* Ag3AuCu2Sn2 (Amm2), at 15 GPa: MACE-MPA-0 (machine-learned potential) atomic volume 15.8 Å³ per atom
* MoZrSi₄ (#22): rev-vdW-DF2 density of states within about 0.2 eV of the Fermi energy 0.325 states/eV per atom
* Ba₂SeS (#123), +3.6% biaxial strain in the (001) plane, other dimensions held: GW (G0W0 from LDA) calculated lowest direct band-gap energy E_dir 3.234 eV
* TeSe₃ (#123): DFT (PBEsol) lowest optical phonon frequency at Γ (imaginary shown as negative) 59.33 cm⁻¹
* GeSi₉ (#119), +1.6% uniaxial strain along [100], other dimensions held: DFT (PBEsol) mean nearest-neighbour (NN) spacing 2.367 Å, d_min(Ge–first shell) 2.394 Å, longest Ge bond length in the first coordination shell 2.405 Å
* chalcopyrite MgSiAs2 (I-42d): DFT (PBE) atomic volume 24.1 Å³ per atom
* HfZr3O8 (P-4m2), +1.5% biaxial strain in the (001) plane: DFT (PBE) calculated Eg 3.84 eV
* PbTa4C4Sn (P3m1): LAK calculated Eg 0.00 eV
* Ti₃ZrO₈ (#6), +2% uniaxial strain along [100]: DFT (PBEsol) strain energy 0.898 meV/atom, longitudinal stress in uniaxial tension (+) or compression (−) 0.912 GPa
* MoTe2, sheet, +4.8% uniaxial strain along a shortest lattice vector: DFT (PBE) conduction band minimum below the vacuum level 4.00 eV
* GeSiSb₂O (#9): DFT (PBEsol) bulk modulus B0 22 GPa
* Cr₂Si (#164), -0.8% biaxial strain in the (11-20) plane: DFT (PBE) (remark: doubtful) density of states within about 0.2 eV of the Fermi energy 0.776 states/eV per atom, spin polarisation of the electronic states near the Fermi level -30.16 %, largest on-site spin moment 1.495 μB, strain energy 1.704 meV/atom, mean in-plane stress σ∥ (positive = tensile) -2.546 GPa
* wurtzite InP, +1.5% uniaxial strain along [0001]: DFT (PBE) CBM effective mass 0.04 m0 [measured: InP (P63mc): electron mass = 0.078 m_e (nanostructure, along c, magneto-photoluminescence up to 29 T)]
* AgW₃ (#65), at 1.5 GPa: revPBE calculated Eg 0.00 eV
* HfGeZr2Se8 (P-42m): SevenNet-l3i5 (machine-learned potential) lowest optical phonon frequency at Γ (imaginary shown as negative) 64.59 cm⁻¹
* Ca2CuO3 (Immm): DFT (r2SCAN) a-axis lattice constant 3.255 Å, unit-cell parameter b 3.791 Å, unit-cell edge length c 12.15 Å, mass per unit volume 4.248 g/cc, mean nearest-neighbour (NN) spacing 2.053 Å, d_min(O–first shell) 1.896 Å [measured: a = 3.259, b = 3.779, c = 12.239 Å (diffraction, on the paper's own axes), density = 4.28 g/cm³ (single crystal, directly measured density)]
* o-HfO₂ (#29): PET-OMAD-S (machine-learned potential) modulus of rigidity (Hill average) 112.6 GPa, Young's modulus (Voigt–Reuss–Hill average) 287.9 GPa, ΔE (vs. P21/c phase) 22.67 meV/atom [measured: HfO2 (P21/c): shear modulus = 109.2 GPa (powder, sonic resonance at room temperature); HfO2 (monoclinic, P21/c): Young's modulus = 240 GPa (298 K)]
* Bi₂AlGa (#115), -2% uniaxial strain along [001]: DFT (LDA) (remark: without LO-TO splitting) ω_max(Γ) 306 cm⁻¹
* Zn6SSe3Te2 (P3m1): DFT (r2SCAN) calculated Eg 0.92 eV
* NiHg4 (Im-3m), at 1.5 GPa: PET-OMat-S (machine-learned potential) lowest optical phonon frequency at Γ (imaginary shown as negative) 16.65 cm⁻¹
* Co₂C (#58): PET-OMAD-S (machine-learned potential) atomic volume 8.8 Å³ per atom [measured: volume = 9.38 Å³/atom (diffraction)]
* TaInCl₈ (#3): DFT (PBEsol) (remark: doubtful) hole effective mass mh* harmonically averaged over directions 3.354 m0
* tetragonal LaC2 (I4/mmm): PBE+D3(BJ) calculated Eg 0.00 eV [measured: band gap = 0 eV (a metal, no gap)]
* B2 TiAl (Pm-3m): DFT (PBEsol) mass per unit volume 3.956 g/cc, mean nearest-neighbour (NN) spacing 2.733 Å, a-axis lattice constant 3.155 Å, mean bond length between the Ti site and its 8 nearest neighbours 2.733 Å [measured: TiAl (P4/mmm): density = 3.8 g/cm³ (stoichiometric binary)]